Formula & Space group & Case & measured & Functional & Result \\
\hline
Sb2O3 & Cmcm & - & Sb2O3 (Fd-3m): volume = 17.17 Å³/atom (diffraction) & r2SCAN & volume 20 Å³ per atom \\
Cu2HgSiTeS3 & Cm & - & - & HSE06 & energy of formation -0.4 eV per atom \\
Li5Zr6PtCu24 & P-4m2 & - & - & PBEsol & bulk modulus 134 GPa \\
Zr4N (010) & Cmce & - & - & the study of adsorption in HSE06+D4 (starting from r²SCAN's structures) & adsorption energy of H by HSE06+D4 -1.22 eV; adsorption energy of N by HSE06+D4 -2.48 eV; adsorption energy of H less that of N by HSE06+D4 1.26 eV \\
Ba2SrMoO6 & P21/c & - & - & r2SCAN & energy of a vacancy of O in a face 4.17 eV \\
Al2Ti4N3 & P-3m1 & (01-15) surface & - & r2SCAN & surface energy 1.5 J/m² \\
LiAg2GaAl2O6 & R-3m & - & - & r2SCAN & density 5.95 g/cm³; energy above competing phases 20 meV/atom; cohesive energy 5.04 eV/atom \\
MgAl2SiO6 & Cmcm & - & - & r2SCAN & bulk modulus 193 GPa \\